{"formula": "BaGd2NiO5", "sg": "Immm", "xc": "r²SCAN+U", "net spin moment [μB per atom]": 0.00}
{"formula": "KCrUO6(NO3)", "sg": "P2_1/c", "xc": "DFT-r2SCAN", "remark": "the magnetic order is undecided", "net spin moment [μB per atom]": 0.00}
{"formula": "KLaTe2 (potassium lanthanum telluride)", "sg": "R-3m", "xc": "HSE06+D3", "net spin moment [μB per atom]": 0.00}
{"formula": "BiScO4 (bismuth scandium oxide)", "sg": "I4_1md", "xc": "r²SCAN+rVV10", "net spin moment [μB per atom]": 0.00}
{"formula": "MnFeB2", "sg": "Pmc21", "experiment": "MnFeB2 (alloy, Pnma): saturation moment per atom = 0.6816 μB (magnetometry)", "xc": "DFT-r2SCAN", "net spin moment [μB per atom]": 1.09}
{"formula": "orthorhombic SiS2", "sg": "Ibam", "xc": "r²SCAN+rVV10", "net spin moment [μB per atom]": 0.00}
{"formula": "GdZnAlGe2 (gadolinium zinc aluminum germanide)", "sg": "P3m1", "xc": "r²SCAN+rVV10", "remark": "the magnetic order is undecided", "net spin moment [μB per atom]": 0.00}
{"formula": "GaO (gallium oxide)", "sg": "Imm2", "xc": "DFT-r2SCAN", "net spin moment [μB per atom]": 0.00}